Calculated properties

| crystal | space group | case | measured | theory | remark | result |
|---|---|---|---|---|---|---|
| NaCl-type Ga0.75Sc0.25N with B substituting 4.17% of the cations | - | stress-free, one quasi-random Ga34Sc12B2N48 cell | - | r2SCAN+rVV10 | not checked against measurements | lattice constant a 4.300 Å |
| rutile TiO2 with 1 Ti replaced by Mg and 2 by Sb in a supercell of 8 formula units | - | lowest arrangement found, stress-free, space group Imm2, the ideal rutile cell's axes a ≤ b | - | GGA-PBEsol | not checked against measurements; its symmetry isn't settled | lattice constant a 4.629 Å; lattice constant b 4.629 Å; lattice constant c 3.019 Å; volume per formula unit 32.35 Å³; largest deviation of a cell angle from 90° 0.4 degrees |
| layered hexagonal GaN doped with 16.7 cat% Gd, held flat | - | clamped to the wurtzite phase's (0001) plane at +1% biaxial strain, one quasi-random Ga40Gd8N48 cell | - | DFT-LDA | not checked against measurements | lattice constant a 3.295 Å; lattice constant c 5.002 Å |
| rock salt AlN with Ca on 8.33% of the cation sites and Zr on 8.33% of the cation sites | - | stress-free, one quasi-random Al40Ca4Zr4N48 cell | - | DFT-LDA | not checked against measurements | lattice constant a 4.150 Å |
| MnP-type NiSi | Pnma, orthorhombic | - | a = 5.178, b = 3.331 Å (orthorhombic Pnma, Pnma setting, powder XRD, on the paper's own axes) | r²SCAN | - | lattice constant a 5.111 Å; lattice constant b 3.3447 Å; lattice constant c 5.5689 Å |
| coherent, periodic (111) multilayer of perovskite-phase SrTiO3 and SrHfO3 | - | 1 and 3 cation planes in turn, stress-free, space group P21/c, pseudocubic axes a ≤ b ≤ c | - | r2SCAN+rVV10 | not checked against measurements | lattice constant a 4.025 Å; lattice constant b 4.037 Å; lattice constant c 4.037 Å; volume per formula unit 65.59 Å³; mean bond angle at the anions that join octahedra 160.4 degrees |
| the 180° domain wall on (11-20) in wurtzite Al0.583In0.417N | - | the armchair inversion boundary, one random arrangement of 240 sites | - | r2SCAN+rVV10 | - | lattice constant a (of a single domain) 3.277 Å; lattice constant c (of a single domain) 5.288 Å |
| SrCdGe | Pnma, orthorhombic | axes b < a < c | - | r²SCAN | - | lattice constant a 7.848 Å; lattice constant b 4.647 Å; lattice constant c 8.430 Å |
| wurtzite-type AlN with boron substituted on 16.7% of the cation sites | - | (0001) film at -3% biaxial strain, one quasi-random Al40B8N48 cell | - | DFT-LDA | not checked against measurements | lattice constant a 2.912 Å; lattice constant c 4.898 Å |
| perovskite (SrTiO3)_4 containing 1 Sr-site La and 1 Ti-site Al | - | lowest arrangement found, (111) film clamped to the lattice of SrRuO3, space group P1, pseudocubic axes a ≤ b ≤ c | - | GGA-PBEsol | not checked against measurements; for one orientation of the dopants | lattice constant a 3.870 Å; lattice constant b 3.873 Å; lattice constant c 3.889 Å; volume per formula unit 58.29 Å³; mean bond angle at the anions that join octahedra 169.0 degrees; largest deviation of a cell angle from 90° 0.8 degrees |
| ScAu2 | I4/mmm, tetragonal | - | a = 3.508, c = 8.725 Å (MoSi2 type) | RPBE | - | lattice constant a 3.604 Å; lattice constant c 8.900 Å |
| perovskite modification of KTaO3 | - | stress-free, space group Pm-3m, pseudocubic axes a ≤ b ≤ c | - | DFT-LDA | this method missed its lab check | lattice constant a 3.957 Å; lattice constant b 3.957 Å; lattice constant c 3.957 Å; volume per formula unit 61.97 Å³ |
| rock salt AlN with Ca on 18.8% of the cation sites and compensating vacancies on 6.25% of the N sites | - | stress-free, one quasi-random Al39Ca9N45 cell | - | r²SCAN | not checked against measurements | lattice constant a 4.279 Å |
| wurtzite AlN alloyed with Ca at 2.08% of the metal sites and O at 2.08% of the non-metal sites | - | stress-free, one quasi-random Al47CaN47O cell | - | r2SCAN+rVV10 | not checked against measurements | lattice constant a 3.117 Å; lattice constant c 4.981 Å |
| wurtzite GaN with Be on 8.33% of the cation sites and O on 8.33% of the anion sites | - | stress-free, one quasi-random Ga44Be4N44O4 cell | - | r²SCAN | not checked against measurements | lattice constant a 3.161 Å; lattice constant c 5.131 Å |
| wurtzite Al0.67Sc0.33N with As on 2.08% of the anion sites | - | stress-free, one quasi-random Al32Sc16N47As cell | - | HSE | not checked against measurements | lattice constant a 3.283 Å; lattice constant c 5.009 Å |